{"compound": "Eu2W3O12", "space_group": "C2/c", "method": "HSEsol", "Eu spin moment [Bohr magnetons]": 5.89}
{"compound": "TiOCl", "space_group": "Pmmn", "lab value": "bulk modulus 31 GPa (orthorhombic layered oxyhalide, ambient-pressure phase, 300 K, synchrotron x-ray powder diffraction)", "method": "r2SCAN+U+rVV10", "K0 [GPa]": 42}
{"compound": "cubic barium metastannate", "lab value": "static permittivity 18 (298 K, at 2.5 MHz)", "method": "HSEsol", "ε(0)": 18}
{"compound": "Heusler Co2TiSn", "space_group": "Fm-3m", "lab value": "ordered moment 1.03 μB (for Co, Moment per Co)", "method": "r2SCAN+D3", "Co spin moment [Bohr magnetons]": 1.24, "Ti spin moment [Bohr magnetons]": 0.20}
{"compound": "YAu2", "space_group": "I4/mmm", "method": "B3LYP", "V/N [Å³/atom]": 22}
{"compound": "rock-salt cadmium monoxide", "lab value": "zone-centre TO phonon 270 cm⁻¹ (cubic)", "method": "r2SCAN+D4", "νTO(Γ) [cm-1]": 270}
{"compound": "orthorhombic potassium tetrathioantimonate", "lab value": "highest zone-centre phonon 390 cm⁻¹ (powder, Raman)", "method": "MS2", "remark": "without LO-TO splitting", "maximum zone-center phonon frequency (no LO-TO splitting) [cm-1]": 378}
{"compound": "layered lithium cobalt dioxide", "space_group": "R-3m", "method": "revPBE", "remark": "the highest polar mode's", "νTO(Γ) [cm-1]": 515}